First-principles data

Within GGA-PBEsol, SnWS2Te2 (Imm2) (-0.5% equibiaxial strain in (100)) is found to have a length of lattice vector a of 7.031 Å, a b lattice parameter of 8.257 Å, a unit-cell edge length c of 11.31 Å, a density ρ of 6.288 g/cm3, a mean nearest-neighbour distance of 2.552 Å and a minimum first-shell coordination distance d_min of Sn of 2.621 Å. BaSrTi2O6 (I4mm) (+2.4% biaxial strain in the (001) plane) was studied in r²SCAN, where its length of lattice vector a equals 5.722 Å, its unit-cell edge length c equals 7.808 Å, its density ρ equals 5.413 g/cm3, its mean nearest-neighbour distance equals 2.137 Å, its minimum first-shell coordination distance d_min of O equals 1.920 Å and its maximum first-shell bond length around oxygen equals 2.023 Å. silver aluminum disulfide (AgAlS2) (P3m1) (-1% uniaxial deformation along [1-100]) was studied in GGA-PBEsol, where its length of lattice vector a equals 3.472 Å, its unit-cell edge length c equals 6.767 Å, its density ρ equals 4.646 g/cm3, its mean nearest-neighbour distance equals 2.387 Å, its minimum first-shell coordination distance d_min of Ag equals 2.389 Å and its maximum first-shell bond length around silver equals 2.662 Å. In the lab, unstrained AgAlS2 (chalcopyrite, I-42d) shows a density of 3.94 g/cm³. In the lab, unstrained AgAlS2 (P3m1) shows a = 3.5, c = 6.84 Å (diffraction). A nanosheet of WTaS4 (uniaxial ΔL/L_0 = +2.25% along the in-plane direction orthogonal to a shortest lattice vector) was studied in GGA-PBEsol, where its length of lattice vector a equals 3.215 Å, its b lattice parameter equals 5.741 Å, its mean nearest-neighbour distance equals 2.421 Å, its vertical distance between the top and bottom atoms equals 3.108 Å, its minimum first-shell coordination distance d_min of W equals 2.413 Å and its maximum first-shell bond length around tungsten equals 2.426 Å. Within GGA-PBEsol, anatase (titanium(IV) oxide) (+1.5% equibiaxial strain in (001)) is found to have a length of lattice vector a of 3.830 Å, a unit-cell edge length c of 9.360 Å, a density ρ of 3.864 g/cm3, a mean nearest-neighbour distance of 1.951 Å, a minimum first-shell coordination distance d_min of O of 1.951 Å and a maximum first-shell bond length around oxygen of 1.968 Å. Experiment gives unstrained TiO2 (anatase, I41/amd) a = 3.78, c = 9.52 Å and a density of 3.9 g/cm³ (specific gravity). Within PBE+U, TiMnLiO4 (C2/c) is found to have a length of lattice vector a of 8.287 Å, a b lattice parameter of 8.307 Å, a unit-cell edge length c of 6.011 Å and a lattice parameter β (conventional cell) of 132.4 °. Within GGA-PBE, Pt2Si3 (P63/mmc) (-1.5% biaxial strain in the (0001) plane) is found to have a length of lattice vector a of 3.882 Å, a unit-cell edge length c of 12.21 Å, a density ρ of 9.884 g/cm3, a mean nearest-neighbour distance of 2.460 Å, a minimum first-shell coordination distance d_min of Pt of 2.418 Å and a maximum first-shell bond length around platinum of 2.743 Å. Experimentally, Pt2Si3 (P63/mmc) has a = 3.841, c = 11.924 Å (film, X-ray diffraction). Within r²SCAN, HfTi3N4 (R-3m) (+1% uniaxial strain along [0001]) is found to have a length of lattice vector a of 3.050 Å, a unit-cell edge length c of 30.11 Å, a density ρ of 7.766 g/cm3, a mean nearest-neighbour distance of 2.153 Å, a minimum first-shell coordination distance d_min of Ti of 2.138 Å and a maximum first-shell bond length around titanium of 2.163 Å. Within rVV10, GeBi2Te4 (R3m) (-3% biaxial strain in the (0001) plane) is found to have a length of lattice vector a of 4.290 Å, a unit-cell edge length c of 43.76 Å, a density ρ of 7.148 g/cm3, a mean nearest-neighbour distance of 3.046 Å, a minimum first-shell coordination distance d_min of Ge of 2.865 Å and a maximum first-shell bond length around germanium of 2.865 Å. Experiment gives unstrained GeBi2Te4 (hexagonal, R-3m) a density of 7.54 g/cm³ (experimental density). Within GGA-PBEsol, Ti7HfSi8 (Pm) (-4.5% equibiaxial strain in (001)) is found to have a length of lattice vector a of 4.780 Å, a b lattice parameter of 6.954 Å, a unit-cell edge length c of 6.828 Å, a density ρ of 5.400 g/cm3, a mean nearest-neighbour distance of 2.411 Å and a minimum first-shell coordination distance d_min of Ti of 2.467 Å. Tl6ClBr5 (C2/m) was studied in r²SCAN, where its length of lattice vector a equals 11.25 Å, its b lattice parameter equals 7.944 Å, its unit-cell edge length c equals 8.865 Å, its density ρ equals 7.340 g/cm3, its mean nearest-neighbour distance equals 3.403 Å and its lattice parameter β (conventional cell) equals 108.5 °. Within GGA-PBEsol, Ti3WSi4 (Pmm2) (-0.5% equibiaxial strain in (010)) is found to have a length of lattice vector a of 2.957 Å, a b lattice parameter of 8.151 Å, a unit-cell edge length c of 4.790 Å, a density ρ of 6.325 g/cm3, a mean nearest-neighbour distance of 2.611 Å and a minimum first-shell coordination distance d_min of Si of 2.596 Å.